Simulation summary

Formula, Space group, Theory, Remark, Result, experiment
NaFeO2, Pna21, r2SCAN+U, -, largest atomic magnetic moment 3.70 Bohr magnetons; Js 0.00 T; magnetic energy difference ΔE = E_other − EFM (lowest-energy other order) -281.6 meV per magnetic atom, "ordered moment 4.2 μB (β, for Fe, 290 K); NaFeO2 (R-3m): saturation moment per atom 1.25 μB (in a saturating field, pulsed-field magnetization to 25 T)"
Mn2TiTcO6, "P-1, no. 2", r2SCAN+U, -, largest atomic magnetic moment 4.12 Bohr magnetons; Js 0.00 T; magnetic energy difference ΔE = E_other − EFM (lowest-energy other order) -154 meV per magnetic atom, -
GdPd6Bi, Fm-3m, r2SCAN, the magnetic order is undecided, largest atomic magnetic moment 7.02 Bohr magnetons; Js 0.60 T; magnitude of the spin polarisation of the Fermi-level density of states 8 %; magnetic energy difference ΔE = E_other − EFM (lowest-energy other order) 1 meV per magnetic atom, -
Co4Fe5Ge3O16, "Cm, no. 8", r2SCAN+U, -, largest atomic magnetic moment 3.93 Bohr magnetons; Js 0.00 T; magnetic energy difference ΔE = E_other − EFM (lowest-energy other order) -61 meV per magnetic atom, -
TlCr3V2Se8, C2/m, r2SCAN, the magnetic order is undecided, largest atomic magnetic moment 2.94 Bohr magnetons; Js 0.27 T; magnitude of the spin polarisation of the Fermi-level density of states 100 %; magnetic energy difference ΔE = E_other − EFM (lowest-energy other order) -2 meV per magnetic atom, -
K3Ti2F9, "P321, no. 150", r2SCAN+U, -, largest atomic magnetic moment 0.68 Bohr magnetons; Js 0.00 T; magnetic energy difference ΔE = E_other − EFM (lowest-energy other order) -5 meV per magnetic atom, -
PtVO4, "I41md, no. 109", PBE+U, -, largest atomic magnetic moment 0.90 Bohr magnetons; Js 0.00 T; magnetic energy difference ΔE = E_other − EFM (lowest-energy other order) -4 meV per magnetic atom, -
LaTcAsO, P4/nmm, r2SCAN, -, largest atomic magnetic moment 0.83 Bohr magnetons; Js 0.14 T; magnitude of the spin polarisation of the Fermi-level density of states 13 %; magnetic energy difference ΔE = E_other − EFM (lowest-energy other order) 17 meV per magnetic atom, -
Ba3La2Cu4O11, "I4mm, no. 107", r2SCAN, -, largest atomic magnetic moment 0.52 Bohr magnetons; Js 0.00 T; magnitude of the spin polarisation of the Fermi-level density of states 0.0 %; magnetic energy difference ΔE = E_other − EFM (lowest-energy other order) -13 meV per magnetic atom, -
Li5Tl, F-43m, r2SCAN, -, largest atomic magnetic moment 0.12 Bohr magnetons; Js 0.03 T; magnitude of the spin polarisation of the Fermi-level density of states 54 %; magnetic energy difference ΔE = E_other − EFM (lowest-energy other order) 16.4 meV per magnetic atom, -
Ca3RhO6, P21/c, r2SCAN, -, largest atomic magnetic moment 1.27 Bohr magnetons; Js 0.00 T; magnetic energy difference ΔE = E_other − EFM (lowest-energy other order) -20 meV per magnetic atom, -
V2FeB6, "R-3m, no. 166", r2SCAN, -, largest atomic magnetic moment 1.98 Bohr magnetons; Js 0.00 T; magnitude of the spin polarisation of the Fermi-level density of states 0.0 %; magnetic energy difference ΔE = E_other − EFM (lowest-energy other order) -41 meV per magnetic atom, -